Computed values

PET-OMat-S (machine-learned potential) predicts that CuAu-I ordered InGaAs2 (space group P-4m2) has a wavenumber of the lowest-lying optical phonon at the Brillouin zone centre (negative if imaginary) of 53.25 1/cm.
PET-OMAD-S (machine-learned potential) gives 27R-SiC (space group R3m) (-1.5% uniaxial strain along [1-100]) an energy relative to the unstrained structure of 3.306 meV per atom and an applied uniaxial stress (σ > 0 for tension) of -6.742 GPa.
PBEsol gives trigonal Cr$_2$NaK$_3$O$_8$ an a of 5.823 angstrom, a c of 7.485 angstrom, a crystallographic density D$_x$ of 2.813 g/cm^3, a mean nearest-neighbor separation of 1.915 angstrom, a min. Cr–1NN distance of 1.627 angstrom and a maximum distance from Cr to its first-shell neighbors of 1.654 angstrom. In experiments on Cr2NaK3O8 (P-3m1), a = 5.857, c = 7.521 Å (diffraction) and the density is 2.767 g/cm³ (hexagonal).
PBEsol gives CoMnTe$_2$ (space group #51) (-2% biaxial strain in the (001) plane) a maximum distance from Te to its first-shell neighbors of 2.682 angstrom and an out-of-plane strain ε$_⊥$ for the (001) orientation of 1.111 %.
GFN1-xTB (tight binding) gives WSe$_2$ (space group #205) a compression modulus of 300 GPa. In the lab, WSe2 (P63/mmc) shows a bulk modulus of 72 GPa.
PBE gives TlCuBa$_2$O$_5$ (Tl-1201) (remark: doubtful) a density of states within about 0.2 eV of the Fermi energy of 0.652 states/eV per atom.
r2SCAN predicts that TiBaO$_2$S (space group #123) (on the lattice of PbTiO2S) has a mean nearest-neighbor separation of 2.237 angstrom and a mean bond length between the Ba site and its 4 nearest neighbours of 2.791 angstrom.
PBEsol gives Cu2O (space group Pn-3m) (+1.2% biaxial strain in the (110) plane) a computed band gap of 0.50 eV. Experiment gives unstrained Cu2O (cuprite, Pn-3m) a band gap of 2.1 eV.
PW91 predicts that CuSbF$_4$ (space group #65) (at 8 GPa) has an average volume per atom of 13.8 Å³ per atom.
PBE+U predicts that V$_2$Rb$_4$O$_7$ (space group #12) has a formation enthalpy of -2.37 eV per atom.
PET-OMat-S+D3(BJ) (machine-learned potential) predicts that CdI2-type SnSe$_2$ (+0.75% uniaxial strain along [11-20]) (remark: without LO-TO splitting) has a top zone-centre optical mode of 241 1/cm.
WC predicts that Ba3ZrHf2O9 (space group P4/mmm) (on the lattice of Pb3ZrHf2O9) has a computed band gap of 3.40 eV.
PBE gives Hg$_3$Mg$_2$STe$_4$ (space group #8) an average volume per atom of 33.3 Å³ per atom.
PBEsol gives MnNaH$_3$ (space group #221) (-1.5% biaxial strain in the (111) plane) (remark: not the ground state) a computed band gap of 0.15 eV.
PBEsol+D3(BJ) predicts that gamma-CuI (space group F-43m) (remark: doubtful) has a one-third of the trace of the high-frequency dielectric tensor of 6.847 and a mean long-wavelength refractive index of 2.617. When it is measured, the electronic permittivity is 5.5 (optical dielectric constant) and the refractive index is 2.346 (marshite, at 589 nm, natural crystal).
TPSS predicts that NiCoRuSi$_6$ (space group #107) has a density of states within about 0.2 eV of the Fermi energy of 0.389 states/eV per atom.
PBE gives NbLiNa$_2$O$_4$ (space group #187) a crystallographic density D$_x$ of 3.356 g/cm^3, a mean nearest-neighbor separation of 2.048 angstrom, an a of 3.515 angstrom, a c of 9.703 angstrom and a mean bond length between the Nb site and its 5 nearest neighbours of 1.966 angstrom.
GW (G0W0 from PBE) predicts that ScLaO$_3$ (space group #164) has a computed band gap of 4.90 eV. Experiment gives ScLaO3 (Pnma) a band gap of 6.0 eV (onset of optical conductivity).
r2SCAN gives K2NaV3O9 (space group Pm) a maximum spin magnetic moment on a single atom of 0.000 μB.
PBE gives VHf$_3$CN$_3$ (space group #38) (+4.5% shear strain between [010] and [001]) a mean nearest-neighbor separation of 2.215 angstrom, a min. V–1NN distance of 2.133 angstrom and a maximum distance from V to its first-shell neighbors of 2.303 angstrom.
PBEsol gives TlI (space group Fm-3m) an average volume per atom of 40.5 Å³ per atom. Experimentally, TlI (Pm-3m) has a volume of 36.99 Å³/atom (diffraction).
PBEsol predicts that 2H-GaSb (at 2 GPa) has an average volume per atom of 27.5 Å³ per atom.
revTPSS gives Sn2TiTaO6 (space group Pmm2) (remark: doubtful: a missing or small moment may come from starting with too little spin, or none) a density of states within about 0.2 eV of the Fermi energy of 0.331 states/eV per atom.
PBEsol gives Ge$_7$Si (space group #25) (+3% biaxial strain in the (100) plane, other dimensions held) a wavenumber of the lowest-lying optical phonon at the Brillouin zone centre (negative if imaginary) of 73.47 1/cm.